Simulation summary

Crystal; Space group; System; Method; Remark; Result; experiment
Au2Ag2SnBi; I4mm; neutral Bi vacancy, 30-atom cell, from the pure elements; hybrid DFT (HSE06); doubtful: it includes the strain energy of another functional's geometry; ΔEf 0.99 eV; -
Sr2AgAl; No. 11; (010)-oriented surface, t_film = 9.3 Å; DFT-LDA; doubtful: it includes the strain energy of another functional's geometry; γ_surf 0.81 J m-2; -
Sc12TiAl3; No. 123; tantalum incorporated on the scandium sublattice (Ta_Sc) (site 1 of 5), on 1 of 24 sublattice sites; r2SCAN+SOC; -; near-Fermi-level density of states (DOS, window half-width ≈ 0.4 eV) 1.242 states/eV per atom; -
InGaSeTe; -; two-dimensional crystal; hybrid DFT (HSE06); -; "theoretical widest gap in the density of states around EF 1.264 eV; theoretical energy gap between occupied and unoccupied states 1.264 eV"; -
ZrS2; No. 166; two-dimensional crystal, 3 ML; r2SCAN+D3(BJ)-ATM; -; ionisation energy 6.77 eV; ZrS2 (P-3m1): ionisation energy 6.9 eV (single crystal, (001) face, photoemission threshold)
PdAg3; No. 194; (10-11)-oriented surface, t_film = 10.1 Å; PET-MAD-S 1.6 (machine-learned potential); -; γ_surf 1.22 J m-2; -
TiFeP; No. 189; -; MS-B86bl; -; near-Fermi-level density of states (DOS, window half-width ≈ 0.4 eV) 0.640 states/eV per atom; -
Sc2PtSn; No. 11; neutral vacant platinum site (Va_Pt), supercell size: 32 atoms, reference: pure elements; DFT (r2SCAN); -; ΔEf 3.49 eV; -
Mg3Ir2Ag; -; slab model of the (110) surface, around 11 Å in thickness, indices relative to the ordered structure's axes, outermost Ag exchanged for Pd; HISS; -; theoretical band-gap energy 0.00 eV; -
Hf2CoCu3Al2; No. 156; cadmium incorporated on the copper sublattice (Cd_Cu) (next to 3 Al, 3 Co, 1 Cu and 4 Hf), on 1 of 12 sublattice sites; hybrid DFT (HSE06); -; energy of substitution 1.11 eV; -
ordered In0.5Al0.5Bi; No. 122; (110)-oriented surface, t_film = 4.6 Å; sX-LDA; -; theoretical direct gap Eg,dir 1.311 eV; -
AgIn3; No. 221; tin incorporated on the indium sublattice (Sn_In) (10-fold site), on 1 of 18 sublattice sites; DFT (r2SCAN); -; "lattice parameter a 6.732 Å; average distance from the dopant site to its 10 nearest neighbors 3.199 Å; per-atom volume change ΔV/V0 0.394 %"; -